1. LiScSeTe in P3m1: PET-MAD-S 1.6 (machine-learned potential) bulk elastic modulus 39 GPa
2. RbSbTe2 in R-3m: rSCAN theoretical smallest direct gap 1.373 eV
3. NbCu3 in Pm-3m: DFT (r2SCAN) density of states N(E) averaged over approximately EF ± 0.2 eV 1.646 states/eV per atom, Fermi-surface average of vF 2.124 10⁵ m/s
4. ordered VS1.5Se0.5 in Pm, lattice parameters set to Mo2S3Se values: HSE06+D3(BJ) theoretical band-gap energy 0.56 eV
5. AgCuZnPbSe4 in I-4: DFT (PBEsol) bulk elastic modulus 58 GPa
6. Ca6Se3Te2S in C2/m: MACE-MPA-0 (machine-learned potential) atomic volume 28.1 Å³ per atom
7. SrMoF6 in I4/m: DFT (PBEsol) bulk elastic modulus 38 GPa
8. KNaHgTe2 in I-4m2: DFT-LDA second-order elastic constant C44 2.33 GPa, VRH Poisson's ratio 0.374
9. HfAu5 in P-62m: OFR2 density of states N(E) averaged over approximately EF ± 0.2 eV 0.517 states/eV per atom
10. Mo3S4SeTe in Cm: rVV10 harmonic mean of the directional hole effective masses 0.952 mₑ, arithmetic mean of the Voigt and Reuss shear moduli 30.36 GPa, VRH Young's modulus 76.03 GPa, VRH Poisson's ratio 0.252
11. BeCd5Te6 in R3: DFT (PBEsol) lowest optical phonon frequency at Γ (imaginary shown as negative) 30.13 cm-1
12. ScZrGe2As2 in P4mm: DFT (PBEsol) atomic volume 18.5 Å³ per atom
13. YZrZnCd in I4/mmm: hybrid DFT (HSE06) atomic volume 22.3 Å³ per atom
14. α-BeCl2 in Ibam: TM theoretical band-gap energy 6.46 eV
15. GeO2 in Ima2, [100] axis strained uniaxially by -1%: DFT (r2SCAN) (remark: doubtful: two programs disagree under PBEsol) cell parameter a 10.79 Å, average nearest-neighbor distance ⟨dNN⟩ 1.735 Å, shortest center-to-vertex distance in the Ge coordination polyhedron 1.726 Å, distance from Ge to its farthest first-shell neighbor 1.751 Å
16. Al3AsSb2 in Imm2, at 3 GPa: hybrid DFT (HSE06) theoretical band-gap energy 1.59 eV
17. Sc3Ir2In3 in P-62m: DFT-LDA formation enthalpy -0.73 eV atom⁻¹
18. double perovskite Ba2MgWO6: hybrid DFT (HSE06) atomic volume 13.3 Å³ per atom; vs lab value: volume 13.32 Å³/atom (diffraction)
19. Ca2Mg3Pd in R-3m: HSE12s (remark: doubtful) density of states N(E) averaged over approximately EF ± 0.2 eV 0.391 states/eV per atom
20. TiSnS4 in P3m1, -3% biaxial strain parallel to (0001), zero out-of-plane strain: PET-OMat-S+D3(BJ) (machine-learned potential) lowest optical phonon frequency at Γ (imaginary shown as negative) 32.70 cm-1
21. Ba2Cd2Au4ZnAg in C222: HISS atomic volume 25.2 Å³ per atom
22. BaAgZnGa2 in I-4m2: r2SCAN+SOC density of states N(E) averaged over approximately EF ± 0.2 eV 0.505 states/eV per atom
23. TaNiCuZn in F-43m: r2SCAN+rVV10 density of states N(E) averaged over approximately EF ± 0.2 eV 0.365 states/eV per atom, Fermi-surface average of vF 3.864 10⁵ m/s
24. MgY2O4 in Fd-3m: DD-RSH-CAM+SOC theoretical band-gap energy 7.17 eV
25. Pb3SeTe2 in P-3m1: DFT (PBEsol) (remark: without LO-TO splitting) highest phonon wavenumber at q = 0 (without LO–TO splitting) 130 cm-1
26. NbRu5Si4 in P4/mmm: DFT (PBEsol) formation enthalpy -0.65 eV atom⁻¹
27. ZnHfN2 in R-3m: rSCAN (remark: doubtful: it includes the strain energy of another functional's geometry) energy per atom referenced to the P3m1 structure 100.4 meV atom⁻¹
28. Sr2MnSO6 in Fm-3m: DFT (r2SCAN) (remark: not the ground state) atomic volume 11.1 Å³ per atom
29. MoSi5Ge6 in P3m1: GFN1-xTB (tight binding) bulk elastic modulus 76 GPa
30. Mo7Al in Cmmm: DFT (r2SCAN) density of states N(E) averaged over approximately EF ± 0.2 eV 0.725 states/eV per atom
31. Mg3GeSe4 in I-42m: DFT (r2SCAN) harmonic mean of the directional hole effective masses 0.770 mₑ
32. YNi2Si2 in I4/mmm, biaxial ε∥ = -2%, (110) plane: hybrid DFT (HSE06) density of states N(E) averaged over approximately EF ± 0.2 eV 0.387 states/eV per atom, ΔE vs. the undeformed cell 9.350 meV atom⁻¹, average in-plane stress (σxx + σyy)/2 (tensile > 0) -5.041 GPa